First-principles data

SCAN run on Sr2FeCuO6 (space group Fm-3m) finished: magnetic moment = 0.49 Bohr magnetons per atom
LDA (VWN) run on ordered SnS0.5Se0.5 (space group R-3m), using the Ge2SSe cell parameters finished: theoretical band gap E_g = 0.00 eV
SevenNet-l3i5 (machine-learned potential) run on CoTe (space group P63/mmc) finished: ΔH_f = -0.10 eV atom⁻¹; vs lab value: formation enthalpy = -38 kJ/mol (298 K)
GLLB-SC run on ordered AlAs0.125P0.375Sb0.5 (space group R3m), uniaxially strained by +2% along [11-20] finished: theoretical band gap E_g = 1.00 eV
PET-OMAD-S (machine-learned potential) run on Cd2GeSiN4 (space group P21) finished: atomic volume = 12.4 Å^3/atom
MACE-MPA-0 (machine-learned potential) run on Ge2Sc2SeTe4 (space group Cm) finished: atomic volume = 28.7 Å^3/atom
SCAN run on GaIn2BN4 (space group P3m1) finished: CBM effective mass = 0.13 m_e
SevenNet-l3i5 (machine-learned potential) run on ZrReB4 (space group P-6m2) finished: softest optical mode frequency at q = 0 (negative if unstable) = -117.6 1/cm
AM05 run on TiMo (space group Cmmm), biaxially strained by +1% in the (001) plane, cell otherwise fixed finished: average DOS within approximately ±0.2 eV of the Fermi level = 1.190 states/eV per atom, avg. Fermi velocity v_F = 4.459 10⁵ m/s, E_strain = 4.162 meV atom⁻¹, average in-plane stress (tensile positive) = 4.181 GPa
GGA-PBEsol run on ordered In0.5Al1.5O3 (space group R3), +1% isotropic strain within the (0001) plane finished: ε_zz (z normal to the (0001) plane) = -0.621 %
GGA-PBE run on Ga5As3Sb2 (space group Cm), -2.25% biaxial strain in the (001) plane finished: distance from arsenic to the furthest atom in its first coordination sphere = 2.506 Å, ε_zz (z normal to the (001) plane) = 1.657 %
PET-OMat-S (machine-learned potential) run on Mo4GaSe4S4 (space group Cm) (remark: without LO-TO splitting) finished: highest-frequency Γ mode without LO–TO splitting = 436 1/cm
GGA-PBE run on FeNi2 (space group Cmmm), +0.75% biaxial strain in the (100) plane finished: theoretical band gap E_g = 0.00 eV
GGA-PBE run on MgCdZn4O6 (space group P2/m), biaxially strained by +1.6% in the (001) plane, cell otherwise fixed finished: E_strain = 6.206 meV atom⁻¹, average in-plane stress (tensile positive) = 5.446 GPa
LDA run on GaBPSb (space group P3m1), +1.6% isotropic strain within the (10-10) plane finished: E_strain = 6.726 meV atom⁻¹, average in-plane stress (tensile positive) = 3.546 GPa
PET-MAD-S 1.6 (machine-learned potential) run on ZrSi2O6 (space group C2), uniaxially strained by +3.6% along [010] finished: E_strain = 3.061 meV atom⁻¹, uniaxial stress σ (positive in tension) = 1.760 GPa
GGA-PBE run on FeCo2Pd (space group P4mm) finished: unit cell dimension a = 2.640 Å, unit-cell parameter c = 7.114 Å, D_calc = 9.384 g/cm3, average nearest-neighbor distance ⟨d_NN⟩ = 2.504 Å
GGA-PBEsol run on MgZn3O4 (space group P3m1), -1% uniaxial strain along [0001] finished: atomic volume = 11.8 Å^3/atom
GGA-PBE run on B1 indium(III) nitride, uniaxially strained by +1.6% along [001] (remark: without LO-TO splitting) finished: highest-frequency Γ mode without LO–TO splitting = 270 1/cm; vs lab value: InN (F-43m): highest zone-centre phonon = 457 cm⁻¹ (film, Raman scattering)
MACE-MPA-0 (machine-learned potential) run on RhCo (space group P3m1), -1.2% isotropic strain within the (0001) plane finished: E_strain = 5.939 meV atom⁻¹, average in-plane stress (tensile positive) = -6.330 GPa
GGA-PBE run on ScInN2 (space group Pmmn) finished: v_t (polycrystal) = 4.056 km/s, θ_D from the mean sound velocity = 581.1 K
GFN1-xTB (tight binding) run on rock-salt AlP (space group Fm-3m) finished: Voigt–Reuss–Hill shear modulus = 39.66 GPa, VRH-averaged elastic modulus E = 103.4 GPa, ΔE relative to the ZB phase = 183.9 meV atom⁻¹, Poisson's ratio (Hill) = 0.303, v_L (polycrystal) = 7.119 km/s, v_t (polycrystal) = 3.783 km/s
HSE06@PBE run on ordered In0.5Ga0.5N (space group Cm) finished: theoretical smallest valence-to-conduction band gap at the same k-point = 1.293 eV; vs lab value: In0.5Ga0.5N (alloy, wurtzite, P63mc): band gap = 1.75 eV (film, 295 K, optical absorption)
GGA-PBE run on μ-Nb7Co6, +3% isotropic strain within the (0001) plane finished: atomic volume = 14.8 Å^3/atom
GGA-PBEsol run on Ge5Si7 (space group Cm) finished: atomic volume = 21.2 Å^3/atom
r²SCAN run on Cr2O2Se (space group I41md), at 4.5 GPa finished: magnetic moment = 1.03 Bohr magnetons per atom
GGA-PBEsol run on L12 TiCo3 (space group Pm-3m) finished: bulk modulus = 241 GPa
GLLB-SC run on lonsdaleite elemental silicon, uniaxially strained by +0.5% along [1-100] finished: theoretical smallest valence-to-conduction band gap at the same k-point = 1.485 eV; vs lab value: unstrained Si (Fd-3m): smallest direct gap = 3.3 eV (approximate direct optical transition threshold)
r²SCAN run on TiFeTe (space group F-43m) finished: bulk modulus = 158 GPa
LDA run on ordered Zr0.5Ti0.5CoAs (space group P-4m2) finished: atomic volume = 14.7 Å^3/atom
MACE-MPA-0 (machine-learned potential) run on NiAs-type nickel monosulfide finished: ΔH_f = -0.27 eV atom⁻¹; vs lab value: formation enthalpy = -92.8 kJ/mol (NiAs type, 298 K)
GGA-PBEsol run on NaBaCeSbO6 (space group F-43m), uniaxially strained by -1.5% along [111] (remark: doubtful) finished: harmonic average of the effective mass of holes over crystal directions = 1.858 m_e